{"compound": "HfMoGe", "space_group": "Pnma", "system": "(100) facet, 10.4 Å film", "method": "HSE06", "work function [eV]": 3.13}
{"compound": "ordered In0.8Ga0.2As", "space_group": "I-4m2", "system": "neutral missing As atom (site 1 of 3), 30-atom cell", "method": "PBEsol", "computed widest gap near the Fermi level [eV]": 0.213, "computed gap between filled and empty levels [eV]": 0.000, "measured": "In0.8Ga0.2As (alloy, zinc blende, F-43m): band gap 0.56 eV (film, 77 K, photoluminescence)"}
{"compound": "SrMgGa4", "system": "thin (10-10)-oriented layer, about 12 Å thick (on the ordered crystal's own axes), with In for the outermost Ga", "method": "r²SCAN", "remark": "doubtful", "density of states within about 0.2 eV of the Fermi level [states/eV per atom]": 0.386}
{"compound": "ordered Ta0.6Nb0.4W", "space_group": "P2/m", "system": "(110) facet, 7.1 Å film", "method": "HSE06", "computed band gap [eV]": 0.00}